Within rev-vdW-DF2, WS2 (space group P63/mmc) (on the lattice of WSe2) is found to have a shear modulus (Hill average) of 25.11 GPa, a Young's modulus (Hill average) of 57.23 GPa, an elastic constant C11 of 170.0 GPa, an elastic constant C12 of 37.02 GPa and an elastic constant C13 of -3.78 GPa. As measured, WS2 (P63/mmc) has a Young's modulus of 302.4 GPa (monolayer). Bi2CaMg2 (space group P-3m1, trigonal) (-1.5% uniaxial strain along [0001]) was studied in LDA (VWN), where its mean electron effective mass equals 0.03 electron masses. Within LAK, Ge2HfO6Zr (space group Pmm2, orthorhombic) (remark: doubtful) is found to have a hole mass (harmonic mean over directions) of 0.776 m_e. Within PET-OMat-S (machine-learned potential), Si2SrTi2 (space group P4mm, tetragonal) (remark: without LO-TO splitting) is found to have a highest zone-center phonon frequency of 408 cm⁻¹. Within PBE+D3(BJ), ordered W0.25Mo0.75Te2 (space group Pm, monoclinic) is found to have a shortest distance from W to its first shell of neighbours of 2.703 Å and a longest distance from W to its first shell of neighbours of 2.863 Å. SrNi2Al9 (space group P6/mmm) was studied in GGA-PBE, where its lattice constant a equals 7.913 Å and its lattice constant c equals 3.935 Å. CoFeNi (space group I4mm, tetragonal) was studied in GGA-PBEsol, where its density of states within about 0.2 eV of the Fermi level equals 1.133 states/eV per atom, its mean Fermi velocity equals 2.626 10⁵ m/s, its spin polarisation near the Fermi level equals -66.37 %, its largest spin moment on one atom equals 2.493 μB, its Drude plasma energy (mean over directions) equals 6.020 eV and its Drude plasma energy (in the basal plane) equals 6.171 eV. Within MACE-MPA-0 (machine-learned potential), O6PbSnSr2 (space group P4/mmm, tetragonal) is found to have a formation energy of -2.04 eV per atom. RbNaHI (space group P4mm) (+2% uniaxial strain along [001], other dimensions held) was studied in r²SCAN, where its theoretical smallest direct gap equals 4.095 eV. Within r²SCAN+rVV10, S3Se5Ta3W (space group Pm, monoclinic) is found to have a density of states within about 0.4 eV of the Fermi level of 0.459 states/eV per atom. L12 Pd3Ti (space group Pm-3m, cubic) (on the lattice of TiZn3) was studied in GGA-PBE, where its mean Fermi velocity equals 2.412 10⁵ m/s. Within GGA-PBE, Ba3HfO9Zr2 (space group Cmmm, orthorhombic) (-1.5% biaxial strain in the (001) plane) is found to have a theoretical smallest direct gap of 3.502 eV. An ultrathin sheet of H2O2Zn was studied in HSE, where its electron affinity equals 1.15 eV. C12LiZn (space group P6/mmm, hexagonal) (+1.6% biaxial strain in the (11-20) plane) was studied in MACE-MPA-0 (machine-learned potential) (remark: doubtful: it relaxed to a cell whose proportions differ from the given one's by over 8%), where its volume equals 12.3 Å³ per atom. Within MS2, BaOSeSr (space group P4/mmm, tetragonal) is found to have a theoretical smallest direct gap of 1.969 eV. BiNbSe4 (space group Cmmm) was studied in GGA-PBEsol (remark: doubtful), where its density of states within about 0.2 eV of the Fermi level equals 0.275 states/eV per atom. Within GGA-PBE, Cs2NaYF6 (space group Fm-3m) (on the lattice of Cs2NaBiF6) is found to have a mean distance to the nearest neighbour of 2.449 Å and a mean distance from the Y site to its 6 nearest neighbours of 2.202 Å. Within PET-MAD-S 1.6+D3(BJ) (machine-learned potential), Al2Bi3In (space group I-4m2, tetragonal) is found to have a shear modulus (Hill average) of 22.39 GPa, a Young's modulus (Hill average) of 57.41 GPa, an elastic constant C11 of 79.26 GPa, an elastic constant C12 of 19.15 GPa, an elastic constant C13 of 33.96 GPa and an elastic constant C33 of 62.74 GPa. Hf5SiN8 (space group I-4) (at 4 GPa) was studied in GGA-PBE, where its theoretical band gap equals 1.81 eV. Within MACE-MPA-0 (machine-learned potential), AgCo2Cu3 (space group Pm, monoclinic) is found to have a formation energy of 0.21 eV per atom. Within SCC-DFTB (tight binding), Ag (+3.6% uniaxial strain along [110]) is found to have an energy relative to the unstrained cell of 3.367 meV/atom and a uniaxial stress, positive in tension of 1.552 GPa. Within GGA-PBE, AgInOS (space group P3m1, trigonal) (at 2 GPa) is found to have a change in volume of -2.806 %. Within GGA-PBE, NiZr (space group P-6m2, hexagonal) (at 7.5 GPa) is found to have a density of states within about 0.2 eV of the Fermi level of 0.589 states/eV per atom. Within r²SCAN+D3(BJ), ClOTi (space group Pmmn, orthorhombic) (-3% biaxial strain in the (001) plane) (remark: doubtful) is found to have an energy relative to the unstrained cell of 16.62 meV/atom. Within MACE-MPA-0 (machine-learned potential), Ba2FeO6Ta (space group P4/mmm, tetragonal) (at 12 GPa) is found to have a volume of 13.0 Å³ per atom. Within GGA-PBEsol, Au2CuIn (space group Pmmm, orthorhombic) is found to have a formation energy of -0.10 eV per atom. Within GGA-PBE, C5Cr6Fe11 (space group C2/m, monoclinic) is found to have a net magnetic moment of 0.10 μB per atom. Within GGA-PBEsol, Si9Sn5 (space group Imm2, orthorhombic) is found to have a density of 4.085 g/cm³, a mean distance to the nearest neighbour of 2.482 Å, a lattice constant a of 4.058 Å, a lattice constant b of 4.128 Å, a lattice constant c of 41.06 Å and a mean distance from the Sn site to its 4 nearest neighbours of 2.676 Å. GaP (space group P63mc) (on the lattice of GaAs) was studied in GGA-PBE, where its shear modulus (Hill average) equals 42.40 GPa, its Young's modulus (Hill average) equals 93.40 GPa, its elastic constant C11 equals 100.5 GPa, its elastic constant C12 equals 13.45 GPa and its elastic constant C13 equals 3.50 GPa. As measured, unstrained GaP (F-43m) has a shear modulus of 55.3 GPa (isotropic average of measured elastic constants) and a Young's modulus of 142 GPa. Within GGA-PBEsol, an ultrathin sheet of InSbSe2Te is found to have a work function of 5.55 eV. Within GGA-PBEsol, BiS3Sb (space group Immm, orthorhombic) is found to have a volume of 23.8 Å³ per atom. Within GGA-PBE, C2MgN4Pb (space group C2/m, monoclinic) is found to have a mean electron effective mass of 0.43 electron masses.